orthorhombic Nb4AlC2 (Cmcm, orthorhombic); DFT-r2SCAN; enthalpy of formation: -0.55 eV per atom
Hf3CS3 (R3m); DFT-r2SCAN; enthalpy of formation: -1.45 eV per atom
monoclinic Fe5Pd7 (C2/m, monoclinic); DFT-r2SCAN; enthalpy of formation: -0.11 eV per atom
orthorhombic Sr2AuN (Cmcm, orthorhombic); DFT-r2SCAN; enthalpy of formation: -0.75 eV per atom
hexagonal Zr5Sb3O (P63/mcm, hexagonal); DFT-PBEsol; enthalpy of formation: -1.21 eV per atom
Zr8N5 (P-4m2); DFT-r2SCAN; enthalpy of formation: -1.53 eV per atom
monoclinic Sb5Se5S2 (C2/m, monoclinic); r2SCAN+rVV10; enthalpy of formation: -0.20 eV per atom
stannite-type Cu2ZnGeS4; DFT-r2SCAN; enthalpy of formation: -0.56 eV per atom
AgAlO2 (P63/mmc); DFT-HSE06; enthalpy of formation: -2.03 eV per atom
orthorhombic LiPbCl3 (Cmc21, orthorhombic); HSE06+D3; enthalpy of formation: -1.55 eV per atom
orthorhombic Sr3Sn2O7 (Cmc21, orthorhombic); DFT-r2SCAN; enthalpy of formation: -2.58 eV per atom
Li2SiSe3 (Cmc21); DFT-r2SCAN; enthalpy of formation: -1.01 eV per atom
orthorhombic SnSb2O5 (Pnma, orthorhombic); r2SCAN+rVV10; enthalpy of formation: -1.45 eV per atom
tetragonal FePd2Pt5 (I4/mmm, tetragonal); DFT-r2SCAN; enthalpy of formation: -0.19 eV per atom
orthorhombic Sr2CaAs2 (Ibam, orthorhombic); r2SCAN+rVV10; enthalpy of formation: -1.32 eV per atom
tetragonal Ti3Pd2 (I4/mmm, tetragonal); DFT-r2SCAN; enthalpy of formation: -0.48 eV per atom
ZrTi3N (Pm-3m); DFT-r2SCAN; enthalpy of formation: -0.75 eV per atom
Ba5Bi2O2 (Ima2); r2SCAN+rVV10; enthalpy of formation: -1.93 eV per atom
tetragonal Ca3SnSe4 (P4/mmm, tetragonal); DFT-r2SCAN; enthalpy of formation: -1.83 eV per atom
trigonal Au2InGaO4 (P-3m1, trigonal); DFT-HSE06; enthalpy of formation: -1.05 eV per atom
tetragonal PbBiO2Br (I4mm, tetragonal); DFT-r2SCAN; enthalpy of formation: -1.33 eV per atom
Mg4TeSe3 (P-43m); r2SCAN+rVV10; enthalpy of formation: -1.33 eV per atom
monoclinic Cu2CdSiTe2S2 (C2, monoclinic); DFT-HSE06; enthalpy of formation: -0.45 eV per atom
hexagonal TiVSnC (P63mc, hexagonal); r2SCAN+rVV10; enthalpy of formation: -0.62 eV per atom
trirutile-type Li2MoF6 (P42/mnm, tetragonal); DFT-r2SCAN; enthalpy of formation: -2.94 eV per atom
AgZnInSe3 (C2221); r2SCAN+rVV10; enthalpy of formation: -0.59 eV per atom
monoclinic La3Ni2Ga3 (C2/m, monoclinic); DFT-r2SCAN; enthalpy of formation: -0.59 eV per atom
Heusler Co2FeGe; revTPSS; enthalpy of formation: -0.25 eV per atom; vs experiment: formation enthalpy -46 kJ/mol (give or take 0.022, at 298 K, by direct synthesis calorimetry)
tetragonal Sc2ZrCd (P4/mmm, tetragonal); DFT-r2SCAN; enthalpy of formation: -0.17 eV per atom
monoclinic Ag2HgGeTeS3 (Cm, monoclinic); r2SCAN+rVV10; enthalpy of formation: -0.22 eV per atom
monoclinic Sr5Ga2 (C2/c, monoclinic); DFT-r2SCAN; enthalpy of formation: -0.28 eV per atom
rhombohedral MgCrTi(PO4)3 (R3c, rhombohedral); r2SCAN+U; enthalpy of formation: -2.74 eV per atom